Calculated properties

titanium monohydride [Fm$\bar{3}$m] / DFT (r2SCAN) / formation energy -0.36 eV atom⁻¹
(H3O)KSO4 [P21/c] / r²SCANh / computed minimum vertical gap between the valence and conduction bands 7.06 eV / mass per unit volume 2.30 g/cm3
hexagonal BaVS3 [P63/mmc] / DFT (r2SCAN) / volume per atom 22.4 Å3/atom; vs expt.: volume = 22.06 Å³/atom (diffraction)
barium chloride [P$\bar{6}$2m] / hybrid DFT (HSE06) / computed band gap E$_{g}$ 5.84 eV
Ho$_{2}$NiPt$_{7}$ [I4/mmm] / DFT (r2SCAN) / formation energy -0.90 eV atom⁻¹
LuB$_{2}$C [Pbam] / DFT (r2SCAN) / formation energy -0.62 eV atom⁻¹
MnBrCl [Pmn21] / r²SCAN+U / mass per unit volume 3.79 g/cm3 / E$_{hull}$ (compound itself excluded from the hull) 38 meV per atom
MnMoCl$_{6}$ [P1] / r²SCAN+U+rVV10 / mass per unit volume 3.08 g/cm3 / E$_{hull}$ (compound itself excluded from the hull) 4 meV per atom
monoclinic sodium antimony disulfide [C2/c] / rev-vdW-DF2 / net magnetization 0.00 Bohr magnetons per atom
Li$_{3}$Sc$_{3}$As$_{4}$ [R$\bar{3}$m] / DFT (r2SCAN) / mass per unit volume 4.28 g/cm3 / cohesive energy per atom 4.08 eV atom⁻¹ / N(E$_{F}$) 0.08 per eV per atom
Na$_{3}$Al$_{3}$Sb$_{4}$ [I$\bar{4}$3d] / r²SCAN+rVV10 / volume per atom 25.1 Å3/atom
CsZnSbTeSe$_{2}$ [Cmc2$_{1}$] / DFT (r2SCAN) / volume per atom 32.9 Å3/atom